| compound | space group | experimental value | functional | formation energy [eV/atom] |
|---|---|---|---|---|
| zirconium titanium tantalum phosphide Zr2TiTaP2 | No. 71 | - | DFT (r2SCAN) | -1.18 |
| YSbTe | No. 129 | - | DFT (r2SCAN) | -1.29 |
| potassium lithium niobium oxide K2LiNbO4 | No. 4 | - | DFT (r2SCAN) | -2.45 |
| rubidium potassium telluride RbKTe2 | No. 26 | - | r2SCAN+rVV10 | -1.02 |
| Na3Sm2(BO3)3 | No. 46 | - | DFT (r2SCAN) | -2.88 |
| calcium iridium silicide CaIr2Si2 | No. 139 | - | DFT (r2SCAN) | -1.02 |
| NaIBr2 | No. 166 | - | r2SCANh | -0.93 |
| sodium vanadium oxide NaVO3 | No. 7 | NaVO3 (C2/c): formation enthalpy = -1148 kJ/mol (298 K, Barin's thermochemical tables) | DFT (r2SCAN) | -2.44 |
| barium calcium titanium oxide Ba3CaTi4O12 | No. 99 | - | DFT (r2SCAN) | -3.39 |
| RaTeI | No. 100 | - | r2SCAN+rVV10 | -1.72 |
| intermetallic La2Rh3Zn | No. 166 | - | DFT (r2SCAN) | -0.74 |
| gold scandium chloride AuScCl4 | No. 15 | - | r2SCAN+rVV10 | -1.73 |